Calculated properties

Within DFT-r2SCAN, tetragonal Ta$_{4}$Os intermetallic (I4/m) is found to have a shear modulus of 93 GPa and a modulus of elasticity in tension of 248 GPa.

monoclinic F$_{2}$NaNbO$_{2}$ (P2$_{1}$/c) was studied in r²SCAN+rVV10, where its minimum energy spacing between the highest and second-highest valence bands near the band edge equals 0.00 eV, its hole effective mass in the lightest direction equals 4.15 mₑ, its energy separation between the VBM and the opposite-spin valence band edge equals 0.00 eV and its vertical energy spacing from the valence band edge to the next band below equals 0.00 eV.

A (11$\bar{2}$0)-oriented surface of hexagonal hafnium rhodium germanide (HfRh$_{3}$Ge$_{2}$) (P6$_{3}$/mmc) was studied in DFT-r2SCAN, where its E$_{surf}$ equals 1.81 J m⁻².

Within r²SCAN+rVV10, tetragonal platinum thallium arsenide (Pt$_{3}$TlAs) (P4mm) is found to have a magnetization M of 0.00 μ_B/atom.

Within DFT-HSE06, tetragonal Br$_{4}$S$_{9}$V$_{4}$ (P4/nmm) is found to have a calculated smallest valence-to-conduction band separation at the same k-point of 1.67 eV.

Within BEEF-vdW against the same mixture relaxed again, orthorhombic calcium yttrium silicide (CaYSi$_{2}$) (Amm2) (compare: mixture) is found to have an E(compound) − E(competing-phase mixture) in BEEF-vdW of 44 meV atom⁻¹.

Interstitial He in Zr5N2 (C2/c) was studied in DFT-r2SCAN, where its He binding energy (one added atom) equals -2.38 eV, its ΔV on adding one He atom equals 4.7 Å^3 and its ΔM$_{tot}$ of the cell on adding one He atom equals 0.00 μB.

A (110)-oriented surface of tetragonal B$_{2}$Ir$_{5}$Sc$_{2}$Si (P4/mbm) was studied in DFT-r2SCAN, where its E$_{surf}$ equals 2.18 J m⁻².

Within DFT-r2SCAN, cubic hafnium zirconium oxide (HfZr$_{3}$O) (Pm$\bar{3}$m) is found to have a ΔH$_{f}$ of -1.19 eV/atom.

Within r²SCAN+rVV10, zinc-blende BP is found to have a shear modulus of 174 GPa and a modulus of elasticity in tension of 390 GPa. In experiments on it, the shear modulus is 157 GPa (polycrystal, derived from nanoindentation modulus and X-ray bulk modulus) and the Young's modulus is 362 GPa (polycrystal, nanoindentation).

Within r²SCAN+rVV10, rhombohedral rubidium uranium iodide (RbUI$_{6}$) (R$\bar{3}$) is found to have a magnetization M of 0.00 μ_B/atom.

Within DFT-r2SCAN, orthorhombic MgAg$_{5}$Hg$_{2}$ intermetallic (Pbam) is found to have a crystallographic density D$_{x}$ of 10.89 g/cm^3, a signed distance to the hull of all other phases (positive above) of 12 meV atom⁻¹, a cohesive energy of 2.18 eV/atom and a density of states at the Fermi level of 0.26 per eV per atom.

Within r²SCAN+rVV10, a (210)-oriented surface of L21 AlNbRu$_{2}$ is found to have an electron work function of 4.05 eV.

HfZr2Ni4Sb4 (P-42m) was studied in DFT-r2SCAN, where its magnetization M equals 0.00 μ_B/atom.

orthorhombic ordered Sn$_{0.5}$Ge$_{0.5}$O$_{2}$ (Cmmm) was studied in rev-vdW-DF2, where its V/N equals 10.9 Å3/atom.

Within DFT-r2SCAN, the TaThLa5O12 (20-1) surface (P1, no. 1) is found to have an E$_{surf}$ of 0.82 J m⁻².

triclinic In$_{31}$S$_{32}$TcTe$_{16}$ (P1) was studied in r²SCAN+rVV10, where its magnetization M equals 0.00 μ_B/atom.

Within DFT-r2SCAN, the (100) surface of Zr6PdZn (I4/mmm) is found to have a r²SCAN ΔE$_{ads}$(H) of -0.97 eV, a r²SCAN ΔE$_{ads}$(O) of -3.70 eV and a hydrogen adsorption energy minus oxygen adsorption energy with the r2SCAN meta-GGA functional of 2.73 eV.

orthorhombic tin telluride (SnTe) (Pnma) was studied in r²SCAN+rVV10, where its V/N equals 32.4 Å3/atom. In the lab, SnTe (Fm-3m) shows a volume of 31.45 Å³/atom (diffraction).

Within DFT-r2SCAN, a (100)-oriented surface of monoclinic lutetium zinc gallium oxide (LuZnGaO$_{4}$) (C2/m) (remark: on (100), O next to Ga, H to O) is found to have a dissociation barrier of adsorbed H$_{2}$O with the functional used in this calculation of 0.33 eV, a H$_{2}$O dissociation TS energy (functional used in this trial) of -0.14 eV and a final-state energy E$_{FS}$ for H$_{2}$O dissociation onto adjacent sites, with this calculation's XC functional of -0.19 eV.

monoclinic scandium titanium nitride (Sc$_{2}$TiN$_{3}$) (C2/m) was studied in DFT-r2SCAN, where its crystallographic density D$_{x}$ equals 4.69 g/cm^3, its signed distance to the hull of all other phases (positive above) equals 4 meV atom⁻¹, its cohesive energy equals 6.62 eV/atom and its density of states at the Fermi level equals 0.24 per eV per atom.

Within DFT-r2SCAN, a neutral Cu vacancy in Cu4TiS4 (I-42m) is found to have a vacancy-induced Δμ$_{tot}$ of 0.00 μB.

RuSb (Pnma) was studied in r²SCAN+rVV10, where its ΔH$_{f}$ equals -0.16 eV/atom.

Within DFT-r2SCAN, LaNiZn (P-62m) is found to have a shear modulus of 23 GPa and a modulus of elasticity in tension of 64 GPa.